Simulation summary

r2SCAN gives ordered MgS0.5Se0.5 [R3m] an atomic volume of 24.4 Å³/atom. PBEsol predicts that α-Zn3P2 (+3% biaxial strain in the (100) plane) has an atomic volume of 18.7 Å³/atom. Experimentally, unstrained Zn3P2 (P42/nmc) has a volume of 18.59 Å³/atom (diffraction). PBE predicts that In4Al2N3Sb3 [Cm] has an atomic volume of 23.2 Å³/atom. vdW-DF-cx predicts that NbVC [P3m1] (+1.5% biaxial strain in the (11-20) plane) has an atomic volume of 12.6 Å³/atom. r2SCAN gives Al2Cu [P-3m1] (+1% biaxial strain in the (0001) plane) an atomic volume of 14.5 Å³/atom. Measurements on unstrained Al2Cu (I4/mcm) find a volume of 14.96 Å³/atom (diffraction). r2SCAN predicts that B2 TiRu [Pm-3m] (at 6 GPa) has an atomic volume of 14.1 Å³/atom. As measured, TiRu (Pm-3m) at ambient pressure has a volume of 14.47 Å³/atom (diffraction). SevenNet-0+D3(BJ) (machine-learned potential) gives PbZrO3 [P4mm] (+2.4% biaxial strain in the (100) plane) an atomic volume of 15.4 Å³/atom. Experimentally, unstrained PbZrO3 (Pbam) has a volume of 14.25 Å³/atom (300 K, diffraction). LDA predicts that HfZrAs3Se [P4mm] (+3% biaxial strain in the (110) plane) has an atomic volume of 19.2 Å³/atom. optB88-vdW gives MgCu2-type ZrZn2 (at 5 GPa) an atomic volume of 15.8 Å³/atom. When ZrZn2 (Fd-3m) at ambient pressure is measured, the volume is 16.86 Å³/atom (diffraction). PBE gives GaN [P6_3/mmc] an atomic volume of 10.0 Å³/atom. In the lab, GaN (P63mc) shows a volume of 11.52 Å³/atom (diffraction). PET-MAD-S 1.6 (machine-learned potential) predicts that AlCu [R-3m] (+2.4% biaxial strain in the (10-10) plane) has an atomic volume of 13.7 Å³/atom. As measured, unstrained AlCu (C2/m) has a volume of 14.03 Å³/atom (diffraction). PBEsol predicts that Ge3N4 [P31c] (+1.5% biaxial strain in the (11-20) plane) has an atomic volume of 12.7 Å³/atom. LDA predicts that NbTa5 [Cmmm] has an atomic volume of 17.3 Å³/atom. LDA predicts that Sc2InN3 [C2/m] (+1.6% biaxial strain in the (001) plane) has an atomic volume of 11.5 Å³/atom. LDA gives alpha-V2O5 [Pmmn] (remark: doubtful: it relaxed to a cell whose proportions differ from the given one's by over 8%) an atomic volume of 11.6 Å³/atom. Experiment gives it a volume of 12.80 Å³/atom (292 K, diffraction). MACE-MPA-0 (machine-learned potential) predicts that GaAl2InO6 [Cm] (-1% biaxial strain in the (001) plane) has an atomic volume of 10.8 Å³/atom. LDA predicts that orthorhombic GeS [Pnma] has an atomic volume of 18.9 Å³/atom. Measurements on it find a volume of 20.48 Å³/atom (diffraction). MACE-MPA-0 (machine-learned potential) predicts that Mg5CdO6 [C2/m] has an atomic volume of 10.4 Å³/atom. PET-MAD-S 1.6 (machine-learned potential) predicts that Ti4CN3 [Pm-3m] has an atomic volume of 9.7 Å³/atom. MACE-MPA-0 (machine-learned potential) gives ordered Mg0.1Cd0.1Hg0.8Se [P3m1] an atomic volume of 30.6 Å³/atom. PBE gives PbTi2SnS6 [P4/mmm] an atomic volume of 21.6 Å³/atom. PET-MAD-S 1.6 (machine-learned potential) gives L10 PdZn [P4/mmm] (+0.8% uniaxial strain along [001]) an atomic volume of 13.9 Å³/atom. In the lab, unstrained PdZn (P4/mmm) shows a volume of 14.06 Å³/atom (diffraction). PET-OMat-S+D3(BJ) (machine-learned potential) predicts that In3P2As [P3m1] (+0.75% biaxial strain in the (0001) plane) has an atomic volume of 26.8 Å³/atom. AM05 gives Ta2O5 [Cmmm] an atomic volume of 13.9 Å³/atom. When Ta2O5 (Pmmm) is measured, the volume is 12.73 Å³/atom (diffraction).